Formula  Space group  System  Theory  Remark  Result  experiment
Cd1 O4 Sn1 Zn2  No. 12  -  SevenNet-l3i5 (machine-learned potential)  -  volume 13.1 Å^3/atom  -
ZnSeO3  Pbca  +0.75% uniaxial strain along [100]  DFT (PBEsol)  -  calculated energy band gap 4.04 eV  -
Al2 Co6 Hf1 Nb1 Ta2  No. 156  -  MACE-MPA-0 (machine-learned potential)  -  minimum optical phonon frequency ω_min at the Γ point (imaginary modes negative) 49.76 cm⁻¹  -
Hf2ZrNbO8  Pmm2  -  DFT-LDA  doubtful  electronic density of states near the Fermi level (within about 0.4 eV) 0.255 states/eV per atom  -
zinc-blende GaSb  No. 216  -  DFT (PBEsol)  -  bulk elastic modulus 52 GPa  bulk modulus 57 GPa
Cd1 Sn1 Te4 Tl2  No. 121  -1.5% axial strain in the [110] direction  PBE0@PBE  -  calculated energy band gap 1.47 eV  -
CdI2-type PdTe₂  -  -  DFT (r2SCAN)  -  electronic density of states near the Fermi level (within about 0.2 eV) 0.455 states/eV per atom  -
Bi1 C2 Nb1  No. 186  under an applied pressure of 1 GPa  r2SCAN+D3(BJ)-ATM  -  harmonic average of the effective mass of holes over crystal directions 0.407 m_e  -
Fe1 Mo1 Si2  No. 4  -  DFT (PBEsol)  -  volume 12.6 Å^3/atom  -
MgSiN2  R-3m  -  AM05  -  volume 8.6 Å^3/atom  -
As1 I3  -  sheet  PET-MAD-S 1.6 (machine-learned potential)  -  minimum optical phonon frequency ω_min at the Γ point (imaginary modes negative) -26.99 cm⁻¹  -
Mo2 S1 Se3 Te4 W2  -  sheet, biaxial strain ε_∥ = +1.5%  DFT (r2SCAN)  -  effective mass of electrons 0.43 m_e  -